Calculated properties

| compound | space group | case | observed | method | remark | result |
|---|---|---|---|---|---|---|
| orthorhombic strontium copper oxide (Sr2Cu2O5) | Pbam | uniaxial [001] strain of -2% | - | r2SCAN | - | density of states N(E) averaged over approximately E_F ± 0.4 eV 0.375 states/eV per atom; ΔE vs. the undeformed cell 2.265 meV/atom; uniaxial tensile stress (negative in compression) -3.445 GPa |
| tetragonal Pb4CdS3Se2 | I4/mmm | - | - | TASK | - | hole effective mass (harmonic mean over directions) 0.230 m₀ |
| trigonal molybdenum titanium gallium carbide (MoTiGaC) | P-3m1 | - | - | PBEsol | - | second-order elastic constant C33 305.0 GPa; second-order elastic constant C44 140.8 GPa; Poisson's ratio (Hill) 0.223; isotropic aggregate V_P 6.941 km/s; transverse wave speed c_T in a polycrystalline solid 4.143 km/s; Debye temperature from elastic constants 578.8 K |
| rhombohedral C4F6 | R-3m | P = 4.5 GPa | - | LDA | - | cell volume per atom 10 Å³/atom |
| hexagonal Zr4O2SbS | P-6m2 | - | - | TM | - | cell volume per atom 16 Å³/atom |
| orthorhombic Sc6ZrTi intermetallic | Pmm2 | - | - | SOGGA11 | - | density of states N(E) averaged over approximately E_F ± 0.2 eV 1.843 states/eV per atom; spin polarisation near the Fermi level -6.44 %; largest atomic spin magnetic moment 0.363 Bohr magnetons |
| monoclinic silver zinc indium selenide (AgZnInSe3) | Cm | - | - | PBEsol | - | formation enthalpy -0.5 eV per atom |
| orthorhombic CaPdIn4 intermetallic | Cmcm | - | - | PBEsol | - | density of states N(E) averaged over approximately E_F ± 0.4 eV 0.362 states/eV per atom |
| monoclinic ZrSi6C3Ge4 | Cm | - | - | SevenNet-0 (machine-learned potential) | doubtful: it relaxed to a cell whose proportions differ from the given one's by over 8% | compression modulus 110 GPa |
| cubic YGa3 intermetallic | Pm-3m | (001) plane strained biaxially by -3%, remaining dimensions unchanged | - | r2SCAN | without LO-TO splitting | highest Γ-point phonon frequency 237 cm⁻¹ |
| trigonal magnesium cadmium sulfide (MgCdS2) | P3m1 | - | - | rMS-RPBEl | - | cell volume per atom 25 Å³/atom |
| tetragonal nickel gallium phosphide (Ni5GaP) | P4/mmm | - | - | r2SCAN | - | compression modulus 207 GPa |
| orthorhombic perovskite SrRuO3 | - | applied [100]–[010] shear of +0.75% | - | r2SCAN | - | average nearest-neighbour interatomic distance 2.085 Å; d_min(O–first shell) 1.984 Å; largest O–ligand distance in the first coordination shell 1.990 Å |
| tetragonal CuMoFe2Pt4 intermetallic | P4/mmm | under biaxial strain of +0.75% in the (001) plane | - | r2SCAN | - | cell volume per atom 14 Å³/atom |
| β-CsPbI3 | - | - | CsPbI3 (Pnma): volume = 44.39 Å³/atom (293 K, diffraction) | PBEsol | - | cell volume per atom 47 Å³/atom |
| MgTi3Fe4 | R-3m | - | - | PBEsol | - | cell volume per atom 13 Å³/atom |